formula; symmetry; case; method; average volume per atom [Å³/atom]; experiment
tetragonal CsLuScCAs; P4mm; SL with (m, n) = (1, 1); PET-OMAD-S (machine-learned potential); 29.9; -
cubic BaTiO3; -; -; GGA-PBEsol; 12.5; volume 13.61 Å³/atom (diffraction)
trigonal WMoSe2Te2; P3m1; -; PET-MAD-S 1.6+D3(BJ) (machine-learned potential); 22.8; -
orthorhombic TiSnO4; Cmmm; SL with (m, n) = (1, 1); GGA-PBE; 11.6; -
triclinic Li4TeSeO6; P1; SL with (m, n) = (1, 1); DFT-LDA; 11.3; -
tetragonal Sr2TiSnO6; P4/mmm; -; rigid-ion Morse (force field); 12.8; -
tetragonal NbTe4; P4/mcc; -; PET-OMat-S (machine-learned potential); 30.0; volume 27.67 Å³/atom (diffraction)
hexagonal Ag3Au3InSn; P-6m2; SL with (m, n) = (1, 1); GGA-PBEsol; 18.1; -